Q: What does PBEsol give for NbCoNiAl (F-43m) (remark: without LO-TO splitting)?
A: The highest zone-center phonon frequency is 314 cm-1.

Task: estimate the r2SCAN+D3(BJ) result for monoclinic In2Ga2Te3S3 (Cm).
Answer: lattice constant a 20.53 Å, lattice constant b 3.975 Å, lattice constant c 6.674 Å, density 5.216 g/cm³, mean distance to the nearest neighbour 2.487 Å and β of the conventional cell 97.49 °

Experiment gives Se (P21/c) a volume of 29.25 Å³/atom (150 K, diffraction).
Q: What does LDA give for cubic selenium (Pm-3m)?
A: The volume is 22.1 Å³/atom.

Q: What does HSE06 give for orthorhombic ScPtAu7 (Imm2)?
A: The formation energy is -0.31 eV/atom.

Q: What does PBEsol give for orthorhombic Ti2MnPt2CoAl2 (C222) (C222 configuration)?
A: The volume is 13.5 Å³/atom.

Task: estimate the SCAN0 result for orthorhombic MgZnHg2SeTe3 (Aem2).
Answer: theoretical band gap 1.69 eV

In experiments on PtMn (P4/mmm), the band gap is 0 eV (metallic, no gap).
Task: estimate the HSE03 result for CuAu-I-type PtMn.
Answer: theoretical band gap 0.00 eV

Task: estimate the PBEsol result for monoclinic CoPtAl2 (P21) (+1.5% [100] uniaxial strain).
Answer: density of states within about 0.2 eV of the Fermi level 0.653 states/eV per atom, spin polarisation near the Fermi level -19.76 %, largest spin moment on one atom 0.594 μB, energy relative to the unstrained cell 1.804 meV/atom and uniaxial stress, positive in tension 2.947 GPa

Task: estimate the MACE-MPA-0 (machine-learned potential) result for orthorhombic HfZr7 (Immm).
Answer: lowest optical phonon at the zone centre (negative if imaginary) 58.62 cm⁻¹

As measured, SiO2 (amorphous) has an electron mass of 0.5 m_e (film, tunnelling effective mass, thermally grown thin oxide, Fowler-Nordheim tunnelling).
Task: estimate the PBEsol result for hexagonal silica (P6322) (uniaxially strained by -3% along [1-100], zero transverse strain).
Answer: mean electron effective mass 0.56 m_e

Q: What does PBEsol give for orthorhombic titanium(IV) nitride (Pnma)?
A: The shear modulus (Hill average) is 72.12 GPa, the Young's modulus (Hill average) is 196.4 GPa, the Poisson's ratio (Hill average) is 0.361, the longitudinal speed of sound in a polycrystal is 8.275 km/s, the transverse speed of sound in a polycrystal is 3.855 km/s and the elastic Debye temperature is 604.8 K.

Q: What does r2SCAN give for trigonal Hf3ZrO2Te2 (P3m1)?
A: The bulk modulus is 127 GPa.

Q: What does MACE-MPA-0 (machine-learned potential) give for rhombohedral KCd2Hg2As3 (R-3m)?
A: The lowest optical phonon at the zone centre (negative if imaginary) is 20.53 cm⁻¹.

Task: estimate the HSE06 result for tetragonal BaRu2SiP (I4mm).
Answer: density of states within about 0.2 eV of the Fermi level 0.319 states/eV per atom, shear modulus (Hill average) 62.76 GPa, Young's modulus (Hill average) 149.5 GPa, elastic constant C11 226.5 GPa, elastic constant C12 76.11 GPa and elastic constant C13 37.06 GPa

Task: estimate the SevenNet-l3i5 (machine-learned potential) result for Sc2VAlO6 (R3).
Answer: volume 10.7 Å³/atom

Task: estimate the LDA result for orthorhombic In2ZnN (Cmcm) (+1.5% [100] uniaxial strain).
Answer: density of states within about 0.2 eV of the Fermi level 0.221 states/eV per atom

Q: What does PBEsol give for GdAgOSe (P4/nmm) (+3% biaxial strain in the (001) plane)?
A: The net magnetic moment is 1.75 μB/atom.

Measurements on PdTe2 (P-3m1) find a volume of 23.90 Å³/atom (113 K, diffraction).
Q: What does r2SCAN give for cubic palladium ditelluride (Pa-3)?
A: The volume is 24.7 Å³/atom.

Q: What does PET-OMAD-S (machine-learned potential) give for tetragonal Nb2Rh2TlSb (I-42d)?
A: The shear modulus (Hill average) is 57.82 GPa, the Young's modulus (Hill average) is 154.5 GPa, the elastic constant C11 is 232.4 GPa, the elastic constant C12 is 120.2 GPa, the elastic constant C13 is 117.8 GPa and the elastic constant C33 is 236.0 GPa.

Task: estimate the rVV10 result for 1T-Sc2CCl2 (P-3m1).
Answer: volume 18.3 Å³/atom

Q: What does HSE06 give for orthorhombic IrCuAl2 (Cmme) (-1.6% [010] uniaxial strain)?
A: The density of states within about 0.2 eV of the Fermi level is 0.054 states/eV per atom, the energy relative to the unstrained cell is 3.443 meV/atom and the uniaxial stress, positive in tension is -5.173 GPa.

Task: estimate the r2SCAN+rVV10 result for triclinic C9Fe3O9Te2 (P-1) (at a pressure of 0.5 GPa) (remark: doubtful).
Answer: mean electron effective mass 4.62 m_e

Task: estimate the r2SCAN result for URh2Si2 (Fmmm) (+0.75% biaxial strain in the (110) plane).
Answer: net magnetic moment 0.00 μB/atom

Task: estimate the PBEsol result for trigonal RbTlZn2P2 (P-3m1).
Answer: volume 24.1 Å³/atom

Task: estimate the PET-OMat-S (machine-learned potential) result for monoclinic YLuFe2CGe2 (Cm) (remark: without LO-TO splitting).
Answer: highest zone-center phonon frequency 890 cm-1

Measurements on unstrained ZnS (β, F-43m) find a band gap of 3.6 eV (0 K).
Task: estimate the HSE06@PBE result for hexagonal zinc sulfide (P63mc) ((0001) plane strained biaxially by +3%, remaining dimensions unchanged).
Answer: theoretical band gap 2.91 eV

Task: estimate the PBE0 result for tetragonal BaSrCl4 (P4/mmm) (+1.6% biaxial strain parallel to (110)).
Answer: theoretical smallest direct gap 7.124 eV

Q: What does PET-MAD-S 1.6 (machine-learned potential) give for monoclinic Tl2SrZn2S4 (C2/m)?
A: The volume is 25.9 Å³/atom.

Q: What does PET-OMat-S (machine-learned potential) give for monoclinic WTaSiGe3 (C2)?
A: The lowest optical phonon at the zone centre (negative if imaginary) is 101.7 cm⁻¹.

Q: What does Hartree-Fock give for Li2CuSbS4 (Pc) (+2% biaxial strain in the (001) plane, other dimensions held)?
A: The onset of strong absorption (10 per μm) is 9.064 eV, the reflectance at 589 nm is 8.330 %, the refractive index at 589 nm is 1.811, the extinction coefficient at 589 nm is 0.000, the refractive index at 193 nm is 1.988 and the extinction coefficient at 193 nm is 0.000.

Task: estimate the MS-PBEl result for tetragonal CdPtPd2 (P4/mmm).
Answer: volume 15.8 Å³/atom

Q: What does PBEsol give for La3Ta2N5O2 (I4/mmm)?
A: The hole mass (harmonic mean over directions) is 0.205 m_e.